According to DFT (LDA), ordered In0.5Al0.5N (space group R3m) ((10-10) in-plane biaxial strain of +1.6%) has a calculated direct band gap of 0.674 eV. When In0.5Al0.5N (alloy, wurtzite, P63mc) is measured, the optical gap is 2.56 eV (film, sputtered on sapphire, degenerate n-type 10^20-10^21 cm-3, Burstein-Moss shifted).

At the DD-RSH-CAM level, CsLi2Cl2I (space group P2_1/m) shows a calculated direct band gap of 7.774 eV.

According to DFT-HSE06, BaMg2N2 (space group P-3m1) (under 9 GPa) has a calculated direct band gap of 2.186 eV.

At the HSE06+D3 level, Hf2PtS6 (space group P-3m1) (uniaxial strain ε = +2% along [11-20]) shows a calculated direct band gap of 2.169 eV, an energy difference ΔE with respect to the unstrained lattice of 3.955 meV/atom and an applied uniaxial stress (σ > 0 for tension) of 3.007 GPa.

At the HISS level, Sr6S5 (space group C2/m) (constrained to the Ca6S5 lattice) shows a calculated direct band gap of 0.561 eV.

At the HISS level, Na2GaF5 (space group P4/mmm) shows a calculated direct band gap of 8.655 eV.

According to GW (G₀W₀@HSE06), ZnSe (uniaxial strain ε = +1.5% along [001]) has a calculated direct band gap of 2.873 eV. When unstrained ZnSe (F-43m) is measured, the band gap is 2.8 eV (bulk).

According to WC, CuHg2BS4 (space group I-4) (uniaxial strain ε = +0.75% along [100]) (remark: doubtful: the gap is so narrow that the bands may be crossed or inverted) has a calculated direct band gap of 0.098 eV.

At the PBEsol+D3(BJ) level, Li2SnS3 (space group Imm2) shows a calculated direct band gap of 1.566 eV. In the lab, Li2SnS3 (monoclinic, C2/c) shows a band gap of 2.38 eV.

At the AM05 level, NiAs-type MgSe (space group P6_3/mmc) shows a calculated direct band gap of 2.349 eV. In the lab, MgSe (zincblende, F-43m) shows a band gap of 4.0 eV.

At the DFT-HSE06 level, Ag2AlGaS4 (space group I-4) shows a calculated direct band gap of 2.710 eV.

At the DFT-r2SCAN level, Al5NAs4 (space group Imm2) shows a calculated direct band gap of 0.484 eV.

According to DFT-HSE06, InVO4 (space group Cmcm) (+0.75% [010]/[001] shear strain) has a calculated direct band gap of 4.839 eV, an energy difference ΔE with respect to the unstrained lattice of 0.120 meV/atom and a τ of 0.375 GPa.

At the DFT-r2SCAN level, Ce2N2Se (space group P-3m1) ((0001) in-plane biaxial strain of -3%) shows a calculated direct band gap of 1.215 eV.

According to SCAN0, MgCd3S3Se (space group P3m1) ((0001) in-plane biaxial strain of +1.2%) has a calculated direct band gap of 2.930 eV.

At the HSE12 level, CdHgSeTe (space group R3m) ((0001) in-plane biaxial strain of +2%) shows a calculated direct band gap of 0.484 eV, an energy difference ΔE with respect to the unstrained lattice of 6.418 meV/atom and a direction-averaged in-plane stress σip (positive for tension) of 1.578 GPa.

According to DFT-HSE06, Cu2HgZrSe2Te2 (space group Fmm2) (+2% biaxial strain in the (100) plane) has a calculated direct band gap of 1.252 eV, an energy difference ΔE with respect to the unstrained lattice of 5.249 meV/atom and a direction-averaged in-plane stress σip (positive for tension) of 1.514 GPa.

At the DD-PBE0 level, NaGaIn2F6 (space group R-3m) shows a calculated direct band gap of 5.112 eV.

According to r²SCAN+rVV10+SOC, La4Ti3O12 (space group R-3) has a calculated direct band gap of 3.399 eV. Experiment gives it a band gap of 3.95 eV (powder, diffuse reflectance onset).

According to mBJ, CdHg3Se2Te2 (space group Cmm2) has a calculated direct band gap of 0.313 eV.

According to GW (G₀W₀@HSE06), GaAl3SbAs3 (space group R3m) has a calculated direct band gap of 1.763 eV.

According to r²SCAN+SOC, BaCaAg2As2 (space group P-3m1) ((11-20) in-plane biaxial strain of -2%) has a calculated direct band gap of 0.254 eV.

At the mTASK level, CsTlIn2I4 (space group P2/m) (+1% uniaxial strain along [010]) shows a calculated direct band gap of 4.011 eV.

At the DFT-r2SCAN level, Cu3In2ScO6 (space group C2/m) shows a calculated direct band gap of 1.395 eV.

According to DFT-HSE06, KSbS2 (space group P-3m1) has a calculated direct band gap of 1.939 eV, a harmonic mean of the directional hole effective masses of 0.917 mₑ, a modulus of rigidity (Hill average) of 23.94 GPa, an aggregate Young's modulus Y (VRH) of 60.70 GPa, an elastic stiffness constant C11 of 80.39 GPa and an elastic stiffness constant C12 of 29.61 GPa. Measurements on KSbS2 (C2/c) find a band gap of 1.67 eV (polycrystal, 300 K, database entry flagged as not calculated).

At the DFT-HSE06 level, Mg2ZnHg3Se3Te3 (space group Cm) shows a calculated direct band gap of 0.841 eV.

At the DFT-r2SCAN level, CdZn3Se3Te (space group P3m1) (uniaxial strain ∥ [11-20]: +1.5%, transverse dimensions constant) shows a calculated direct band gap of 0.268 eV.

At the DFT-HSE06 level, Y2In2AlN5 (space group R-3m) (+1.5% [0001]/[11-20] shear strain) shows a calculated direct band gap of 2.610 eV.

According to HSE12, Al4BAs3P2 (space group R3m) has a calculated direct band gap of 1.566 eV.

At the DFT (LDA) level, Ga2Al5Sb7 (space group R3m) shows a calculated direct band gap of 0.581 eV.

At the DFT-HSE06 level, KHgF (space group P4/nmm) (remark: doubtful: it relaxed to a cell whose proportions differ from the given one's by over 8%) shows a calculated direct band gap of 2.605 eV.

According to HISS+SOC, Mg2ZnP2 (space group P3m1) has a calculated direct band gap of 2.621 eV.